orthorhombic FePtSi in Pnma, (1 1 2) facet | DFT (r2SCAN) | work function: 4.8 eV
tetragonal Zr5BN4 in I4/m | the RPA on the bulk modulus (on r2SCAN's orbitals) | bulk modulus by the RPA: 250 GPa
orthorhombic Mn2C in Pnnm, (1 1 1) facet | DFT (r2SCAN) | work function: 4.3 eV
cubic CaSc2O4 in Fd-3m | DFT (r2SCAN) | volume: 13 Å³ per atom [expt.: CaSc2O4 (Pnma): volume 11.80 Å³/atom (diffraction)]
trigonal Fe6ScGa2Ir3O18 in P-31m | DFT (r2SCAN) | formation energy: -1.6 eV per atom
monoclinic NiMnTi2N4 in P21/m | DFT (r2SCAN) | density: 5.11 g/cm³ | energy above competing phases: 75 meV/atom | cohesive energy: 5.62 eV/atom | states at Fermi level: 0.19 per eV per atom
monoclinic AlWO5 in Pc | r2SCAN+rVV10 | largest atomic moment: 0.56 μB | magnetisation: 0.00 T | lead of parallel spins over the best other order: -5 meV per magnetic atom
cubic LiTaMnH6 in F-43m, double counting: fixed, bands: pbesol, kelvin: 600 | PBEsol+DMFT at 600 K with a fixed double counting, paramagnetic | paramagnet's gap by DMFT: 0.0 eV | mass enhancement by DMFT: 1.14 | electronic heat capacity coefficient γ by DMFT, per formula unit: 14.8 mJ/(mol K²) | lasting local moment by DMFT: 0.29 μB | largest instantaneous local moment along one axis by DMFT: 1.72 μB